| Formula | Symmetry | System | Method | Remark | Result | expt. |
|---|---|---|---|---|---|---|
| wurtzite GaN | - | biaxially strained by +1.5% in the (0001) plane | Tersoff (force field) | - | energy difference ΔE with respect to the unstrained lattice 6.622 meV atom⁻¹; half-trace of the in-plane stress tensor (compression negative) 6.099 GPa | - |
| LaLiBr<sub>4</sub> | R-3m | - | vdW-DF-C09 | - | formation energy from the elements -1.93 eV per atom | - |
| WSe<sub>3</sub> | P6/mmm | - | PET-OMAD-S (machine-learned potential) | - | G<sub>H</sub> 27.42 GPa; E<sub>Hill</sub> 71.84 GPa; elastic stiffness coefficient c<sub>11</sub> 124.4 GPa; elastic stiffness coefficient c<sub>12</sub> 34.41 GPa; elastic stiffness coefficient c<sub>13</sub> 20.96 GPa; elastic stiffness coefficient c<sub>33</sub> 168.7 GPa | - |
| WMoSi4 | C2/m | -2% biaxial strain in the (001) plane | PBEsol | - | lattice constant a 8.276 Å; b 3.131 Å; cell parameter along the c axis 6.431 Å; D<sub>calc</sub> 8.411 g/cm³; avg. NN distance r<sub>NN</sub> 2.555 Å; minimum distance from W to its nearest neighbors 2.569 Å | - |
| ZrSiC2 | P3m1 | - | PET-OMAD-S (machine-learned potential) | - | minimum optical phonon frequency ω<sub>min</sub> at the Γ point (imaginary modes negative) 16.97 cm-1 | - |
| Cu<sub>3</sub>SmBa<sub>2</sub>O<sub>7</sub> | Pmmm | biaxially strained by -1.2% in the (001) plane | MACE-MPA-0 (machine-learned potential) | - | atomic volume 13.8 Å³ per atom | unstrained Cu3SmBa2O7 (Pmmm): volume = 13.57 Å³/atom (diffraction) |
| ZrBaO<sub>3</sub> | P4mm | fixed PbZrO<sub>3</sub> cell | GW (G0W0@PBE) | - | theoretical band gap E<sub>g</sub> 4.62 eV | unstrained ZrBaO3 (cubic perovskite, Pm-3m): band gap = 5.3 eV |
| zinc blende Si<sub>0.5</sub>Sn<sub>0.5</sub> | - | - | PBE | - | atomic volume 27.9 Å³ per atom | - |
| ordered Ge<sub>0.25</sub>Si<sub>0.75</sub> | C2 | - | GFN1-xTB (tight binding) | - | atomic volume 20.7 Å³ per atom | - |
| Sn<sub>2</sub>Cu<sub>3</sub>Ni<sub>3</sub> | P-6m2 | +4.5% shear deformation between [11-20] and [1-100] | PBEsol | - | electronic DOS in a window of about ±0.2 eV centered on the Fermi energy 0.516 states/eV per atom; energy difference ΔE with respect to the unstrained lattice 3.916 meV atom⁻¹; shearing stress 2.193 GPa | - |
| AlWMo2 | P2/m | - | SCAN | - | electronic DOS in a window of about ±0.2 eV centered on the Fermi energy 0.633 states/eV per atom; mean Fermi speed 4.416 10⁵ m/s | - |
| orthorhombic barium calcium gallium oxide (BaCaGa4O8) | Imm2 | +2% biaxial strain in the (001) plane, other dimensions held | HSE06@PBE | - | theoretical E<sub>g</sub> (direct) 4.817 eV | - |
| BaGeO<sub>3</sub> | Amm2 | - | PBEsol | doubtful | average ε<sub>∞</sub> 4.715; directionally averaged long-wavelength refractive index 2.171 | BaGeO3 (hexagonal): refractive index = 1.678 (at 589 nm, least principal value) |
| PbSnSSe | Pmm2 | -3% uniaxial strain along [001] | r2SCAN | - | theoretical band gap E<sub>g</sub> 0.00 eV | - |
| GaCuSSe | Ama2 | - | PBE+D3(BJ) | doubtful: it includes the strain energy of another functional's geometry | formation energy from the elements -0.49 eV per atom | - |
| GaInAsSb | I-4m2 | - | PET-OMAD-S (machine-learned potential) | - | energy relative to the ordered Pmm2 structure 4.233 meV atom⁻¹ | - |
| hexagonal RbPb2AsBr2 | P-6m2 | - | rev-vdW-DF2 | - | theoretical E<sub>g</sub> (direct) 0.188 eV | - |
| BiCuS<sub>2</sub> | P3m1 | external pressure of 6 GPa | PBEsol | - | electronic DOS in a window of about ±0.2 eV centered on the Fermi energy 0.568 states/eV per atom; mean Fermi speed 4.371 10⁵ m/s | - |
| kalininite (Cr<sub>2</sub>ZnS<sub>4</sub>) | - | biaxially strained by -2.4% in the (001) plane | optB88-vdW | - | total magnetic moment per atom 0.85 μ_B/atom | unstrained Cr2ZnS4 (Fd-3m): saturation moment per atom = 0.8571 μB (single crystal, in a saturating field, 1.5 K, pulsed-field magnetisation) |
| bcc W | - | - | LDA | - | electronic DOS in a window of about ±0.2 eV centered on the Fermi energy 0.470 states/eV per atom; mean Fermi speed 8.499 10⁵ m/s; G<sub>H</sub> 161.4 GPa; E<sub>Hill</sub> 419.2 GPa; elastic stiffness coefficient c<sub>11</sub> 580.2 GPa; elastic stiffness coefficient c<sub>12</sub> 230.1 GPa | shear modulus = 153 GPa (bcc), Young's modulus = 410 GPa (bcc, 293 K), C11 = 501 GPa (bcc), C12 = 198 GPa (cubic, single crystal, 293 K) |
| Pb<sub>4</sub>SSe<sub>2</sub>Te | C2/m | - | LDA (VWN) | doubtful | hole effective mass (harmonic mean over directions) 0.108 m0 | - |
| Cd | Fm-3m | - | PBEsol | - | electronic DOS in a window of about ±0.2 eV centered on the Fermi energy 0.357 states/eV per atom | - |
| Ga<sub>4</sub>N<sub>2</sub>PAs | P3m1 | under uniaxial strain of +1.5% in the [0001] direction | r2SCAN | - | theoretical band gap E<sub>g</sub> 0.00 eV | - |
| LiPtSi | F-43m | biaxially strained by +2% in the (001) plane | PBEsol | - | atomic volume 15.4 Å³ per atom | - |